HgIn₄Se₃ in Pmn2₁ by HSE06 hybrid DFT → calculated direct gap Eg^dir 0.26 eV
Mg₂SbN₃ in Cmcm by HSE06+D3 → calculated direct gap Eg^dir 2.82 eV, ρ 4.82 g cm⁻³
MgCdGe₂As₄ in I-4 by HSE06 hybrid DFT → calculated direct gap Eg^dir 1.11 eV, calculated band gap including spin-orbit coupling 1.05 eV
CaLa₂GeO₆ in R-3 by HSE06 hybrid DFT → calculated direct gap Eg^dir 6.50 eV, ρ 6.17 g cm⁻³, energy above the convex hull of competing phases 87 meV atom⁻¹
monoclinic Ba₂BiTaO₆ by HSE06 hybrid DFT → calculated direct gap Eg^dir 3.60 eV, calculated band gap including spin-orbit coupling 2.91 eV [measured: Ba2BiTaO6 (R-3): band gap = 3.2 eV (film, 40 nm, optical absorption)]
barium yttrium oxide in Pnma by HSE06 hybrid DFT → calculated direct gap Eg^dir 4.84 eV, calculated band gap including spin-orbit coupling 4.83 eV
double perovskite Ba₂YSbO₆ by HSE06 hybrid DFT → calculated direct gap Eg^dir 5.83 eV, calculated band gap including spin-orbit coupling 5.83 eV, ρ 6.48 g cm⁻³, energy above the convex hull of competing phases -95 meV atom⁻¹
potassium sulphite in P-3m1 by HSE06 hybrid DFT → calculated direct gap Eg^dir 6.57 eV
AlCrO₃ in R-3 by r2SCAN meta-GGA → calculated direct gap Eg^dir 3.40 eV
Mg₂CdTeSe₂ in Cc by HSE06 hybrid DFT → calculated direct gap Eg^dir 2.65 eV, calculated band gap including spin-orbit coupling 2.47 eV
TiNb3O6 in R-3 by HSE06 hybrid DFT → calculated direct gap Eg^dir 1.53 eV
ZnScGaO₄ in R3m by HSE06 hybrid DFT → calculated direct gap Eg^dir 4.25 eV
AgV₃O₈ in P2₁/m by HSE06 hybrid DFT → calculated direct gap Eg^dir 2.68 eV, ρ 4.12 g cm⁻³, energy above the convex hull of competing phases 8 meV atom⁻¹
LiCuIn₂Te₄ in I-4 by HSE06 hybrid DFT → calculated direct gap Eg^dir 1.58 eV
argentic nitrate in C2/c by HSE06 hybrid DFT → calculated direct gap Eg^dir 1.54 eV, calculated band gap including spin-orbit coupling 1.54 eV
HfZr₂N₄ in Cmcm by HSE06 hybrid DFT → calculated direct gap Eg^dir 0.97 eV, calculated band gap including spin-orbit coupling 0.72 eV
defect chalcopyrite CdIn2Te4 in I-4 by HSE06 hybrid DFT → calculated direct gap Eg^dir 1.67 eV, calculated band gap including spin-orbit coupling 1.36 eV [measured: smallest direct gap = 1.25 eV, band gap = 1.15 eV (indirect)]
Mg₃ZnTe₄ in Pmn2₁ by HSE06 hybrid DFT → calculated direct gap Eg^dir 2.98 eV, calculated band gap including spin-orbit coupling 2.69 eV
monoclinic arsenic(III) selenide by r2SCAN+D4 → calculated direct gap Eg^dir 1.84 eV [measured: As2Se3 (phase not stated): smallest direct gap = 2.0 eV (single crystal, 300 K, optical absorption)]
LaIrO₄ in P2₁/c by r2SCANh → calculated direct gap Eg^dir 1.08 eV, ρ 8.29 g cm⁻³, energy above the convex hull of competing phases 40 meV atom⁻¹
NaTlBaO₃ in C2/c by HSE06 hybrid DFT → calculated direct gap Eg^dir 2.41 eV, calculated band gap including spin-orbit coupling 2.40 eV
AgZnGaTe3 in C222 by HSE06 hybrid DFT → calculated direct gap Eg^dir 1.01 eV, calculated band gap including spin-orbit coupling 0.75 eV
sodium aluminum carbonate hydroxide in Imma by HSE06 hybrid DFT → calculated direct gap Eg^dir 7.26 eV
Y2(SeO4)3 in Pbcn by HSE06 hybrid DFT → calculated direct gap Eg^dir 6.44 eV, ρ 3.24 g cm⁻³, energy above the convex hull of competing phases -66 meV atom⁻¹
GdICl₂ in P2₁/m by HSE06 hybrid DFT → calculated direct gap Eg^dir 3.46 eV
Tl₂MoOF₅ in I4mm by HSE06+D3 → calculated direct gap Eg^dir 3.22 eV, calculated band gap including spin-orbit coupling 3.04 eV, ρ 5.64 g cm⁻³, energy above the convex hull of competing phases 16 meV atom⁻¹
Rb₂Be₂Si₂O₇ in Pnn2 by HSE06 hybrid DFT → calculated direct gap Eg^dir 6.23 eV
GdMoO5 in P21/c by HSE06 hybrid DFT → calculated direct gap Eg^dir 3.88 eV, calculated band gap including spin-orbit coupling 3.76 eV
MgMnAlO₄ in Imma by HSE06 hybrid DFT → calculated direct gap Eg^dir 2.72 eV
Ca2AlNbO6 in Fm-3m by HSE06 hybrid DFT → calculated direct gap Eg^dir 4.54 eV, calculated band gap including spin-orbit coupling 4.50 eV
CsTaN₂ in I-42d by HSE06 hybrid DFT → calculated direct gap Eg^dir 3.26 eV [measured: CsTaN2 (Fd-3m): band gap = 2.2 eV (powder, diffuse reflectance)]
Ca₃Ga₂N₄ in C2/c by HSE06 hybrid DFT → calculated direct gap Eg^dir 3.18 eV, calculated band gap including spin-orbit coupling 3.18 eV, ρ 4.27 g cm⁻³, energy above the convex hull of competing phases -38 meV atom⁻¹ [measured: density = 4.211 g/cm³ (α, monoclinic, X-ray density)]